Simulation summary

TaSiC2 (P6_3mc) by PET-OMat-S (machine-learned potential) (remark: without LO-TO splitting) => highest-frequency Γ mode without LO–TO splitting 722 cm-1
InGa2As2Sb (I-4m2) by PBEsol (remark: without LO-TO splitting) => highest-frequency Γ mode without LO–TO splitting 238 cm-1
Cd5S2SeTe2 (R3m), uniaxially strained by -0.75% along [0001] by Stillinger-Weber (force field) (remark: without LO-TO splitting) => highest-frequency Γ mode without LO–TO splitting 350 cm-1
Ta2Cu (P4/mmm) by PET-OMat-S (machine-learned potential) (remark: without LO-TO splitting) => highest-frequency Γ mode without LO–TO splitting 236 cm-1
TlGeBrI2 (Cm) by PBE (remark: without LO-TO splitting) => highest-frequency Γ mode without LO–TO splitting 174 cm-1
tantalum tungsten molybdenum nitride (TaWMoN3) (R3), biaxial ε∥ = +0.75%, (0001) plane by r2SCAN (remark: without LO-TO splitting) => highest-frequency Γ mode without LO–TO splitting 548 cm-1
AlTaO4 (P-4m2) by LDA (remark: without LO-TO splitting) => highest-frequency Γ mode without LO–TO splitting 788 cm-1
Sn2Ge3Si7 (P3m1) by SevenNet-0 (machine-learned potential) (remark: without LO-TO splitting) => highest-frequency Γ mode without LO–TO splitting 419 cm-1
PbH2GeO4 (I-42d) by SevenNet-l3i5 (machine-learned potential) (remark: without LO-TO splitting) => highest-frequency Γ mode without LO–TO splitting 1360 cm-1
RuNiAl2 intermetallic (P4/mmm), biaxial ε∥ = +2%, (001) plane by PBEsol (remark: without LO-TO splitting) => highest-frequency Γ mode without LO–TO splitting 398 cm-1
magnesium silicon diphosphide (P3m1) by PET-OMat-S (machine-learned potential) (remark: without LO-TO splitting) => highest-frequency Γ mode without LO–TO splitting 507 cm-1
SrLaCu10 intermetallic (P6/mmm) by SevenNet-0 (machine-learned potential) (remark: without LO-TO splitting) => highest-frequency Γ mode without LO–TO splitting 258 cm-1
CdI2-type stannic selenide, [1-100], [0001] shear strain component = +1.8% by LDA (remark: without LO-TO splitting) => highest-frequency Γ mode without LO–TO splitting 243 cm-1
indium scandium nitride (InSc4N5) (R-3m) by PET-OMat-S (machine-learned potential) (remark: without LO-TO splitting) => highest-frequency Γ mode without LO–TO splitting 630 cm-1
rubidium yttrium phosphide (Rb3Y2P3) (R-3m) by PET-OMAD-S (machine-learned potential) (remark: without LO-TO splitting) => highest-frequency Γ mode without LO–TO splitting 385 cm-1
2H-silver indium oxide by MACE-MPA-0 (machine-learned potential) (remark: without LO-TO splitting) => highest-frequency Γ mode without LO–TO splitting 552 cm-1 [measured: AgInO2 (3-layer polytype, R-3m): highest zone-centre phonon = 614 cm⁻¹ (powder, Raman)]
germanium(II) selenide, atomically thin sheet, both in-plane lattice constants changed by +0.75% by PET-OMat-S (machine-learned potential) (remark: doubtful: it relaxed to a cell whose proportions differ from the given one's by over 8%; without LO-TO splitting) => highest-frequency Γ mode without LO–TO splitting 242 cm-1
indium monoantimonide, uniaxially strained by -2% along [001] by PBE+D3(BJ) (remark: without LO-TO splitting) => highest-frequency Γ mode without LO–TO splitting 175 cm-1 [measured: unstrained InSb (zinc blende, F-43m): highest zone-centre phonon = 180 cm⁻¹ (Raman spectroscopy)]
Bi2Se2Te, atomically thin sheet by MACE-MPA-0+D3(BJ) (machine-learned potential) (remark: without LO-TO splitting) => highest-frequency Γ mode without LO–TO splitting 198 cm-1
Cd3MgS2Se2 (P3m1) by MACE-MPA-0 (machine-learned potential) (remark: without LO-TO splitting) => highest-frequency Γ mode without LO–TO splitting 289 cm-1
indium aluminum phosphide (InAl4P5) (R3m), -3% [0001] uniaxial strain, lateral dimensions fixed by PBE (remark: without LO-TO splitting) => highest-frequency Γ mode without LO–TO splitting 476 cm-1
lithium tantalum oxide (LiTa2O5) (Cmcm) by AM05 (remark: without LO-TO splitting) => highest-frequency Γ mode without LO–TO splitting 949 cm-1
copper cadmium zirconium selenide (Cu2CdZrSe4) (I-42m) by r2SCAN (remark: without LO-TO splitting) => highest-frequency Γ mode without LO–TO splitting 267 cm-1
HfSi3O8 (C222) by r2SCAN (remark: without LO-TO splitting) => highest-frequency Γ mode without LO–TO splitting 952 cm-1